Q: What does r2SCAN give for Ag2ScBO4 [I-4] (+2.4% shear strain between [100] and [001])?
A: The lowest Γ-point phonon frequency excluding acoustic modes (imaginary reported as negative) is 62.46 cm-1, the average electronic part of the relative permittivity is 4.589 and the long-wavelength index of refraction (isotropic average) is 2.142.

Q: What does PBEsol give for YAgGa [#194]?
A: The incompressibility is 84 GPa.

Q: What does MS1 give for AgAl4 [P-6m2]?
A: The computed energy band gap is 0.00 eV.

Task: estimate the r2SCAN+D3(BJ) result for K2NaRhI4Br2 [C2/m].
Answer: V/N 35.3 Å^3/atom

Task: estimate the HSE06 result for CdZn3Te4 [P-4m2] (+1.6% biaxial strain in the (001) plane).
Answer: computed direct gap Eg,dir 1.898 eV

Q: What does PBEsol give for VW₄ [#166] (remark: without LO-TO splitting)?
A: The highest optical phonon frequency at Γ is 289 cm-1.

Task: estimate the HSE06 result for pyrite-type SiP2 [Pa-3].
Answer: V/N 15.4 Å^3/atom
As measured, it has a volume of 15.36 Å³/atom (diffraction).

Task: estimate the LDA result for LaNi4Zn2 [I4/mmm].
Answer: electronic density of states near the Fermi level (within about 0.2 eV) 0.651 states/eV per atom